Simulation summary

GePd<sub>4</sub>Si (space group P-6m2, hexagonal) by RPBE -> volume per atom 15 Å³ per atom
CHfN<sub>2</sub>Nb<sub>2</sub> (space group Imm2, orthorhombic), +1.2% uniaxial strain along [010] by PET-MAD-S 1.6 (machine-learned potential) -> volume per atom 11 Å³ per atom
ZnSO4 (space group Pnma) by PBEsol (remark: doubtful: the cell may not be fully relaxed) -> volume per atom 11 Å³ per atom [expt.: volume 11.55 Å³/atom (diffraction)]
Al<sub>9</sub>Ti<sub>2</sub>W (space group P4/mmm, tetragonal), -0.8% uniaxial strain along [001] by EAM (force field) -> volume per atom 17 Å³ per atom
Fe3Co (space group R-3m) by MACE-MPA-0 (machine-learned potential) -> volume per atom 12 Å³ per atom
CGe<sub>2</sub>HfSi<sub>2</sub> (space group P3m1, trigonal) by PBEsol -> volume per atom 16 Å³ per atom
SiO2 (space group Pna21), +3% uniaxial strain along [001] by non-SCC DFTB (tight binding) -> volume per atom 14 Å³ per atom [expt.: unstrained SiO2 (P3221): volume 12.54 Å³/atom (diffraction)]
CNRuTa (space group P4/mmm, tetragonal) by LDA -> volume per atom 10 Å³ per atom
LiFePO4 (space group Fdd2), no spin by PBE -> volume per atom 10 Å³ per atom [expt.: LiFePO4 (Pnma): volume 10.40 Å³/atom (293 K, diffraction)]
TiNbAl2 (space group Pmmm) by TPSS -> volume per atom 16 Å³ per atom
Ge<sub>2</sub>SeSn<sub>2</sub>Te<sub>3</sub> (space group Cm, monoclinic), -1.6% uniaxial strain along [001] by PBE -> volume per atom 29 Å³ per atom
omega-phase Ti, -0.8% biaxial strain in the (11-20) plane by PBE -> volume per atom 17 Å³ per atom [expt.: unstrained Ti (P63/mmc): volume 17.66 Å³/atom (diffraction)]
TaV3O8 (space group Amm2) by MACE-MPA-0 (machine-learned potential) -> volume per atom 13 Å³ per atom
trirutile NiO<sub>6</sub>Ta<sub>2</sub> by PBEsol -> volume per atom 11 Å³ per atom [expt.: volume 11.33 Å³/atom (diffraction)]
HfScSi (space group P6<sub>3</sub>/mmc, hexagonal) by PBEsol -> volume per atom 18 Å³ per atom
Cd<sub>2</sub>Se<sub>3</sub>Sn<sub>2</sub>Te (space group Pmmm, orthorhombic), +0.75% biaxial strain in the (001) plane by PBE -> volume per atom 27 Å³ per atom
ZrTi3Si4 (space group Pm), -2.4% uniaxial strain along [100] by PBEsol -> volume per atom 15 Å³ per atom
HfZr3O8 (space group Pmm2), -1.6% biaxial strain in the (100) plane by PET-MAD-S 1.6+D3(BJ) (machine-learned potential) -> volume per atom 11 Å³ per atom
Sr2ZrRuO6 (space group C2/m), -1.5% uniaxial strain along [100] by PBEsol -> volume per atom 13 Å³ per atom
As<sub>4</sub>MgSi<sub>2</sub>Zn (space group I-4, tetragonal), -2.4% uniaxial strain along [110] by PBEsol -> volume per atom 22 Å³ per atom
NZr (space group P6<sub>3</sub>/mmc, hexagonal) by revPBE -> volume per atom 14 Å³ per atom [expt.: NZr (Fm-3m): volume 11.99 Å³/atom (diffraction)]
Ti2Nb2VN5 (space group R3m) by MACE-MPA-0 (machine-learned potential) -> volume per atom 10 Å³ per atom
MgZn2O3 (space group Cc) by MACE-MPA-0 (machine-learned potential) -> volume per atom 12 Å³ per atom
ScIn3O6 (space group R3), +1.5% biaxial strain in the (0001) plane by PBEsol -> volume per atom 13 Å³ per atom